Computed values

Q: What does r2SCAN give for tetragonal AsPO4 [I4_1/a] (under 6 GPa pressure) (remark: doubtful)?
A: The c-axis length is 10.87 Å.

Task: estimate the HSE06 result for LiAg2TaSe4 [I-4] (-3% uniaxial strain along [100]).
Answer: c-axis length 11.83 Å, crystal density 5.696 g cm⁻³, nearest-neighbor distance averaged over all atoms 2.489 Å, shortest Li nearest-neighbour distance 2.557 Å, maximum distance from Li to its first-shell neighbors 2.558 Å and average transverse strain 1.215 %

Task: estimate the HSE06 result for monoclinic Ge2Nb2O7 [C2/m] (remark: doubtful: two programs disagree under PBEsol).
Answer: c-axis length 6.134 Å

Q: What does r2SCAN give for Nb4GaC2 [R-3m] (+2% uniaxial strain along [11-20])?
A: The c-axis length is 35.15 Å, the crystal density is 7.622 g cm⁻³, the nearest-neighbor distance averaged over all atoms is 2.270 Å, the shortest Ga nearest-neighbour distance is 2.837 Å, the maximum distance from Ga to its first-shell neighbors is 3.201 Å and the average transverse strain is -0.561 %.

Q: What does PBEsol give for rhombohedral Mn4GaGe3 [R3] ((10-10) in-plane biaxial strain of +1.2%)?
A: The c-axis length is 8.315 Å, the crystal density is 8.124 g cm⁻³, the nearest-neighbor distance averaged over all atoms is 2.391 Å, the shortest Ge nearest-neighbour distance is 2.360 Å, the maximum distance from Ge to its first-shell neighbors is 2.960 Å and the lattice strain Δd/d0 of the (10-10) planes is -0.966 %.

Task: estimate the r2SCAN result for tetragonal VMoNi8 [P4/m] (uniaxial [100] strain of -0.8%).
Answer: c-axis length 3.499 Å, crystal density 9.277 g cm⁻³, nearest-neighbor distance averaged over all atoms 2.473 Å, shortest Ni nearest-neighbour distance 2.462 Å, maximum distance from Ni to its first-shell neighbors 2.547 Å and average transverse strain 0.307 %

Task: estimate the r2SCAN result for tetragonal Sc4Zr2Al2SiC [I4/mmm] (uniaxial [100] strain of -1.2%).
Answer: c-axis length 9.542 Å, crystal density 3.629 g cm⁻³, nearest-neighbor distance averaged over all atoms 2.456 Å, shortest Sc nearest-neighbour distance 2.204 Å, maximum distance from Sc to its first-shell neighbors 2.474 Å and average transverse strain 0.324 %

Q: What does r2SCAN give for trigonal Ti4W5 [P-3m1] ((10-10) in-plane biaxial strain of -1%)?
A: The c-axis length is 7.986 Å, the crystal density is 12.93 g cm⁻³, the nearest-neighbor distance averaged over all atoms is 2.589 Å, the shortest Ti nearest-neighbour distance is 2.577 Å, the maximum distance from Ti to its first-shell neighbors is 3.192 Å and the lattice strain Δd/d0 of the (10-10) planes is 0.976 %.

Task: estimate the HSE06 result for anti-K2NiF4-type Ca4Bi2O (uniaxial [100] strain of +1.5%).
Answer: c-axis length 16.49 Å, crystal density 5.255 g cm⁻³, nearest-neighbor distance averaged over all atoms 2.713 Å, shortest Ca nearest-neighbour distance 2.366 Å, maximum distance from Ca to its first-shell neighbors 2.685 Å and average transverse strain -0.343 %
When unstrained Ca4Bi2O (I4/mmm) is measured, c = 16.505 Å.

Q: What does r2SCAN give for Ca6MoWO12 [R-3] (+1% uniaxial strain along [11-20])?
A: The c-axis length is 10.96 Å, the crystal density is 4.221 g cm⁻³, the nearest-neighbor distance averaged over all atoms is 2.045 Å, the shortest W nearest-neighbour distance is 1.932 Å, the maximum distance from W to its first-shell neighbors is 1.935 Å and the average transverse strain is -0.311 %.

Task: estimate the r2SCAN result for tetragonal ScCr4C4 [I4/m] (uniaxial [110] strain of +1%).
Answer: c-axis length 3.063 Å, crystal density 5.400 g cm⁻³, nearest-neighbor distance averaged over all atoms 1.959 Å, shortest C nearest-neighbour distance 1.886 Å, maximum distance from C to its first-shell neighbors 1.951 Å and average transverse strain -0.387 %

Task: estimate the r2SCAN result for trigonal Nb2C [P-3m1] ((10-10) in-plane biaxial strain of +2.25%).
Answer: c-axis length 5.087 Å, crystal density 7.562 g cm⁻³, nearest-neighbor distance averaged over all atoms 2.182 Å, shortest C nearest-neighbour distance 2.182 Å, maximum distance from C to its first-shell neighbors 2.224 Å and lattice strain Δd/d0 of the (10-10) planes -1.737 %
Experiment gives unstrained Nb2C (Mo2C type, P-3m1) a density of 7.85 g/cm³ (x-ray). Experiment gives unstrained Nb2C (Mo2C type, pseudohexagonal, P-3m1) a = 3.128, c = 4.974 Å.

Q: What does r2SCAN give for Mo7Co6 [R-3m] (+1.5% uniaxial strain along [1-100])?
A: The c-axis length is 25.54 Å, the crystal density is 10.10 g cm⁻³, the nearest-neighbor distance averaged over all atoms is 2.456 Å, the shortest Co nearest-neighbour distance is 2.320 Å, the maximum distance from Co to its first-shell neighbors is 2.920 Å and the average transverse strain is -0.470 %.

Task: estimate the r2SCAN result for tetragonal Pd8CuAuIn6 [I4/mmm] (uniaxial [100] strain of -1%).
Answer: c-axis length 25.44 Å, crystal density 11.12 g cm⁻³, nearest-neighbor distance averaged over all atoms 2.778 Å, shortest Au nearest-neighbour distance 2.747 Å, maximum distance from Au to its first-shell neighbors 3.252 Å and average transverse strain 0.410 %

Task: estimate the PBEsol result for Ce2Cu2Cd [Immm] (remark: doubtful).
Answer: c-axis length 7.469 Å

Task: estimate the PBEsol result for rhombohedral Au2WSe [R-3m] (remark: doubtful).
Answer: c-axis length 18.95 Å

Q: What does PBEsol give for tetragonal RuCo2NiAl4 [P4/mmm] ((100) in-plane biaxial strain of +1.2%)?
A: The c-axis length is 2.943 Å, the crystal density is 6.615 g cm⁻³, the nearest-neighbor distance averaged over all atoms is 2.503 Å, the shortest Al nearest-neighbour distance is 2.500 Å, the maximum distance from Al to its first-shell neighbors is 2.511 Å and the lattice strain Δd/d0 of the (100) planes is -1.019 %.

Task: estimate the r2SCAN result for trigonal In3Al3P5Sb [P3m1] ((10-10) in-plane biaxial strain of -3%).
Answer: c-axis length 19.63 Å, crystal density 4.150 g cm⁻³, nearest-neighbor distance averaged over all atoms 2.429 Å, shortest Al nearest-neighbour distance 2.316 Å, maximum distance from Al to its first-shell neighbors 2.604 Å and lattice strain Δd/d0 of the (10-10) planes 2.313 %

Q: What does r2SCAN give for tetragonal Y2CuZn4Ga3 [P-4m2] ((100) in-plane biaxial strain of +2%)?
A: The c-axis length is 10.71 Å, the crystal density is 6.570 g cm⁻³, the nearest-neighbor distance averaged over all atoms is 2.602 Å, the shortest Y nearest-neighbour distance is 3.133 Å, the maximum distance from Y to its first-shell neighbors is 3.438 Å and the lattice strain Δd/d0 of the (100) planes is -1.515 %.

Task: estimate the HSE06 result for rhombohedral Y3Sc3Al2N8 [R3m] (uniaxial [1-100] strain of +1.5%).
Answer: c-axis length 62.51 Å, crystal density 4.994 g cm⁻³, nearest-neighbor distance averaged over all atoms 2.241 Å, shortest N nearest-neighbour distance 2.148 Å, maximum distance from N to its first-shell neighbors 2.377 Å and average transverse strain -0.375 %

Task: estimate the r²SCAN+D3(BJ) result for hexagonal NbMo2Se4Te2 [P-6m2] (uniaxial [11-20] strain of +1.6%) (remark: doubtful).
Answer: c-axis length 20.89 Å

Task: estimate the PBEsol result for HgReF6 [R-3] (remark: doubtful).
Answer: c-axis length 16.47 Å

Q: What does r2SCAN give for BaCu2O2 [I41/amd] (+2% uniaxial strain along [100]) (remark: doubtful)?
A: The c-axis length is 9.988 Å and the shortest Ba nearest-neighbour distance is 2.599 Å.
Experiment gives unstrained BaCu2O2 (I41/amd) a = 5.722, c = 10.064 Å (diffraction).

Task: estimate the r2SCAN result for tetragonal Ti4WCu3 [P4/mmm] ((100) in-plane biaxial strain of -3%).
Answer: c-axis length 11.78 Å, crystal density 8.058 g cm⁻³, nearest-neighbor distance averaged over all atoms 2.665 Å, shortest Cu nearest-neighbour distance 2.643 Å, maximum distance from Cu to its first-shell neighbors 3.260 Å and lattice strain Δd/d0 of the (100) planes 4.102 %